Calculated properties

diamond cubic elemental silicon by DFT-LDA -> calculated widest gap near the Fermi level 0.507 eV, calculated gap between filled and empty levels 0.507 eV; vs experiment: band gap 1.12 eV (diamond cubic, 300 K, absorptance spectroscopy with Tauc analysis)